r²SCAN predicts that a (102) slab of orthorhombic Ba2CaO3 (#70) has a surface energy γ of 0.53 J m-2.
r²SCAN gives a (11-24) slab of hexagonal Ni2Ga (#194) (no spin) a surface energy γ of 1.92 J m-2.
r²SCAN predicts that hexagonal ZrFe5Si3 (#176) has an atomic volume of 13.0 Å^3/atom.
AFQMC on cohesion (against r2SCAN) predicts that trigonal BaCa2Cl6 (#162) has a change in cohesive energy on going from DFT to auxiliary-field QMC of -0.02 eV per atom.
AFQMC on cohesion (against r2SCAN) predicts that elpasolite Rb2KGaF6 (#225) has a change in cohesive energy on going from DFT to auxiliary-field QMC of 0.01 eV per atom.
r2SCAN+U+rVV10 gives Cu6Mn9O20 (Cm) a maximum local magnetic moment of 3.96 μB, a saturation magnetisation μ_0M_s of 0.93 T, an absolute DOS spin polarization at E_F of 100 % and a magnetic energy difference ΔE = E_other − E_FM (lowest-energy other order) of -32 meV per magnetic atom.
As measured, SmFeO3 (Pnma) has a volume of 11.64 Å³/atom (296 K, diffraction). HSE predicts that orthoferrite SmFeO3 (Pnma) has an atomic volume of 11.6 Å^3/atom.
r2SCAN+rVV10 predicts that palmierite-type Ba3Nb2O8 (#166) has an incompressibility of 78 GPa.